First-principles data

Task: estimate the HISS result for PdAg7 (Fm-3m, #225).
Answer: density of electronic states g(E) within roughly 0.2 eV on either side of the Fermi level 0.199 states/eV per atom

Q: What does revM11 give for ordered AlP0.5As0.25Sb0.25 (I-42m, #121)?
A: The theoretical energy band gap is 5.67 eV.

Task: estimate the DFT (PBEsol) result for RbCuS (Cmcm, #63).
Answer: softest optical mode frequency at q = 0 (negative if unstable) 44.63 cm-1, ⟨ε_∞⟩ 3.743 and n_∞ (orientational average) 1.935

Q: What does optB86b-vdW give for ZnZr2N (R3m, #160) (with the lattice vectors of MgZr2N)?
A: The density of electronic states g(E) within roughly 0.2 eV on either side of the Fermi level is 0.716 states/eV per atom and the average Fermi velocity is 3.111 10⁵ m/s.

Task: estimate the DFT (PBEsol) result for Ca2AuBi (Fm-3m, #225) (ε_biax = -0.75% in the (001) plane) (remark: without LO-TO splitting).
Answer: maximum zone-center phonon frequency (no LO-TO splitting) 179 cm-1

Experiment gives unstrained Ga2S3 (Cc) a volume of 21.34 Å³/atom (294 K, diffraction).
Q: What does HSE06 hybrid DFT give for monoclinic gallium(III) sulfide (Cc, #9) (-0.5% [010] uniaxial strain)?
A: The volume is 22.2 Å^3/atom.

Q: What does DFT (PBEsol) give for WTiC (P-3m1, #164)?
A: The density of electronic states g(E) within roughly 0.2 eV on either side of the Fermi level is 0.596 states/eV per atom, the C11 is 466.8 GPa, the C12 is 120.8 GPa, the C13 is 124.0 GPa, the C33 is 393.6 GPa and the C44 is 15.43 GPa.

Task: estimate the r2SCAN+D3(BJ)-ATM result for potassium hexaiodotellurate (Fm-3m, #225).
Answer: softest optical mode frequency at q = 0 (negative if unstable) -31.38 cm-1, ⟨ε_∞⟩ 5.205, n_∞ (orientational average) 2.281 and birefringence n_∥ − n_⊥ relative to the optic axis 0.000

Task: estimate the optB88-vdW result for KRbAuBr3Cl (Pm).
Answer: theoretical energy band gap 0.00 eV

Task: estimate the HSE06 hybrid DFT result for K2SnHfSe4 (P2/m, #10) (+2.25% shear deformation between [100] and [010]).
Answer: theoretical minimum direct energy gap 0.789 eV

Q: What does DFT (PBEsol) give for molybdenum monoarsenide (P-6m2, #187) (under uniaxial strain of -3% in the [0001] direction, other dimensions fixed)?
A: The ρ(300 K) is 11.9 μΩ-cm.

Q: What does r2SCAN meta-GGA give for zinc hexafluorozirconate (R-3, #148) (-1.6% [0001] uniaxial strain) (remark: without LO-TO splitting)?
A: The maximum zone-center phonon frequency (no LO-TO splitting) is 661 cm-1.

Task: estimate the HSE06 hybrid DFT result for YNbN2 (P6_3/mmc, #194) ((0001)-plane biaxial strain: +4.5%, cell clamped out of plane).
Answer: softest optical mode frequency at q = 0 (negative if unstable) 102.1 cm-1

Task: estimate the HSE06 hybrid DFT result for Co2SbAsS2 (P2_1, #4) (+2% [001] uniaxial strain).
Answer: volume 15.6 Å^3/atom

Q: What does optPBE-vdW give for In4PAsSb2 (Pmm2) (-0.5% biaxial strain in the (001) plane) (remark: without LO-TO splitting)?
A: The maximum zone-center phonon frequency (no LO-TO splitting) is 267 cm-1.

Task: estimate the DFT (PBEsol) result for CsLi2Cl2I (P2_1/m, #11) (remark: doubtful).
Answer: m_h* (harmonic average over directions) 2.098 m_e

Q: What does r2SCAN meta-GGA give for Ba2V3O9 (P21) (-1% biaxial strain in the (001) plane)?
A: The softest optical mode frequency at q = 0 (negative if unstable) is 44.21 cm-1.

Task: estimate the DFT (PBEsol) result for lithium tetraselenophosphate (P-43m, #215).
Answer: E_form -0.75 eV per atom

As measured, unstrained NiB (Cmcm) has a band gap of 0 eV (metallic, no gap).
Task: estimate the HISS result for CrB-type nickel monoboride (under uniaxial strain of -4.5% in the [010] direction, other dimensions fixed).
Answer: theoretical energy band gap 0.00 eV

Task: estimate the r2SCAN+D4 result for Cd6S4SeTe (P3m1).
Answer: E_form -0.76 eV per atom

Q: What does rev-vdW-DF2 give for Pt2IrAg (Pmmm, #47)?
A: The density of electronic states g(E) within roughly 0.2 eV on either side of the Fermi level is 1.316 states/eV per atom and the average Fermi velocity is 2.568 10⁵ m/s.

Task: estimate the PET-OMat-S (machine-learned potential) result for Sr2ZnCd3Pb2Si2 (C2).
Answer: volume 26.3 Å^3/atom

Q: What does DFT (PBEsol) give for InGa3As2SbP (Pm)?
A: The K_0 is 62 GPa.

Q: What does WC give for TiTa2N (P4/nmm, #129)?
A: The density of electronic states g(E) within roughly 0.2 eV on either side of the Fermi level is 0.605 states/eV per atom.

Q: What does HSE12s give for TaMoSSe3 (P3m1, #156)?
A: The density of electronic states g(E) within roughly 0.2 eV on either side of the Fermi level is 0.379 states/eV per atom.

Q: What does BEEF-vdW give for Ta2Ti2CN (Imm2) (remark: doubtful: it includes the strain energy of another functional's geometry)?
A: The E_form is -0.77 eV per atom.

Q: What does optB88-vdW give for HfTeH2 (R3m, #160)?
A: The volume is 13.9 Å^3/atom.

Task: estimate the r2SCAN meta-GGA result for ZrCuGe2 (P4/nmm, #129).
Answer: density of electronic states g(E) within roughly 0.2 eV on either side of the Fermi level 0.393 states/eV per atom

Task: estimate the r2SCAN meta-GGA result for BaLaZnNbO6 (P1, #1) (remark: doubtful).
Answer: m_h* (harmonic average over directions) 0.929 m_e

Q: What does r2SCAN meta-GGA give for CoAsS4 (C2/m, #12)?
A: The electron band mass is 2.13 m_e.

Q: What does r2SCAN meta-GGA give for MgCdZnO3 (P3m1) (at 5 GPa)?
A: The volume is 12.8 Å^3/atom.

In the lab, AgIn5Te8 (P-42m) shows a band gap of 1.11 eV (optical).
Q: What does M05-2X give for AgIn5Te8 (P-42m, #111)?
A: The theoretical energy band gap is 3.47 eV.